Simulation summary

Task: estimate the r2SCAN+rVV10 result for VTl₃Se₄ [I4̄3m].
Answer: shear modulus 9 GPa and Young's modulus 24 GPa

Task: estimate the PBE result for Ta4Pt5Sn5 [I-4].
Answer: net moment 0.00 μB per atom

Q: What does r2SCAN+rVV10 give for double perovskite GaAgCs₂Br₆ (gap: HSE06, wavelength: 589, thickness: 500)?
A: The computed Kane energy of the transition across the least direct gap is 0.00 eV.

Q: What does r2SCAN+rVV10 give for SrP₂O₄F₄ [C2/c]?
A: The Debye mean of the sound speeds is 3.35 km/s, the highest sound speed in any direction is 7.41 km/s, the lowest sound speed in any direction is 2.26 km/s, the acoustic impedance of a polycrystal is 20.6 MRayl and the least lattice thermal conductivity at 300 K by Cahill's model is 1.09 W/(m K).

Task: estimate the r2SCAN+U result for yttrium nickelate (YNiO₃) [R3̄].
Answer: density 6.18 g/cm³ and energy above competing phases 47 meV/atom

Task: estimate the r2SCAN result for PrNi4Cd [F-43m].
Answer: volume 14.8 Å³ per atom

Task: estimate the r2SCAN result for MnSrP₂ [Amm2].
Answer: volume 21.5 Å³ per atom

Q: What does r2SCANh give for ilmenite-type zinc metastannate?
A: The energy of formation is -1.73 eV per atom.

Task: estimate the HSE06 result for Tl2SeO4 [Pnma].
Answer: net moment 0.00 μB per atom

Task: estimate the r2SCAN+rVV10 result for MgZr2I6 [P-3m1].
Answer: density 5.63 g/cm³, energy above competing phases 44 meV/atom and cohesive energy 3.56 eV/atom

Q: What does PBE give for Co5Si2B [I4/mcm]?
A: The net moment is 0.45 μB per atom.

Task: estimate the r2SCAN+U result for CrNiLa₂O₆ [P2₁/c].
Answer: net moment 0.40 μB per atom

Task: estimate the HSE06 result for MgK₂SiS₄ [I4̄2m].
Answer: computed band gap 4.87 eV

Task: estimate the r2SCAN+rVV10 result for Ca₂K₄As₂Te [I4/mmm].
Answer: net moment 0.00 μB per atom

Task: estimate the HSE06 result for LiBrO4 [P2/c].
Answer: computed least direct gap 2.13 eV

Q: What does r2SCAN give for Ti4Al3C2 [P3m1]?
A: The density is 3.84 g/cm³, the energy above competing phases is 155 meV/atom, the cohesive energy is 5.56 eV/atom and the states at Fermi level is 0.53 per eV per atom.

Task: estimate the r2SCAN+rVV10 result for SnCsBSe₃ [P1̄].
Answer: density 4.40 g/cm³ and cohesive energy 3.74 eV/atom

Q: What does r2SCAN+rVV10 give for ZnCsSb₂ [I4/mmm]?
A: The net moment is 0.00 μB per atom.

Q: What does r2SCAN give for PtRh₂Co₂ [P4₁2₁2]?
A: The largest atomic moment is 2.20 μB, the magnetisation is 1.14 T, the size of the spin polarisation at Fermi level is 15 % and the lead of parallel spins over the best other order is 124.7 meV per magnetic atom.

Task: estimate the PBE result for rhombohedral double perovskite lanthanum nickel manganite.
Answer: computed least direct gap 1.02 eV

Task: estimate the r2SCAN result for Pd₅MgP [P4/mmm].
Answer: net moment 0.00 μB per atom

Task: estimate the r2SCANh result for YNaCl₄ [P2/c].
Answer: computed least direct gap 6.10 eV, density 2.56 g/cm³ and energy above competing phases -1 meV/atom

Q: What does HSE06 give for CsAlTe3 [P21/c]?
A: The computed least direct gap is 2.23 eV.

Task: estimate the spin-polarised G0W0 from r2SCAN result for spinel Mn₂CaO₄ [I4₁/amd] (start: r²SCAN).
Answer: margin from the conduction edge up to the lowest empty d level by G0W0 from r2SCAN 0.00 eV

Task: estimate the PBE result for Al₈C₃N₄ [R3̄m].
Answer: net moment 0.00 μB per atom

Task: estimate the r2SCAN result for HoMnO3 [P63cm].
Answer: energy of formation -3.08 eV per atom

Task: estimate the HSE06 result for chromium antimonate (CrSbO₄) [I4₁md].
Answer: narrowing of the HSE06 gap on aligning the spins 0.10 eV and HSE06 gap with parallel spins 2.65 eV

Task: estimate the PBE result for Rb2PdO2 [Immm].
Answer: density 5.49 g/cm³ and cohesive energy 3.24 eV/atom

Task: estimate the r2SCAN+rVV10 result for TlRbCl₂ [Fm3̄m].
Answer: density 5.30 g/cm³, energy above competing phases 5 meV/atom and cohesive energy 3.20 eV/atom

Q: What does r2SCAN give for Zn₅PdNi₂Co₂ [P4/mmm]?
A: The density is 9.02 g/cm³, the energy above competing phases is 54 meV/atom, the cohesive energy is 3.22 eV/atom and the states at Fermi level is 0.33 per eV per atom.

Q: What does r2SCAN give for Co₃FeGe₂ [Immm]?
A: The net moment is 1.17 μB per atom.

Task: estimate the r2SCAN0 result for fluorite-type magnesium fluoride [Fm3̄m].
Answer: volume 9.7 Å³ per atom
As measured, MgF2 (P42/mnm) has a volume of 10.88 Å³/atom (diffraction).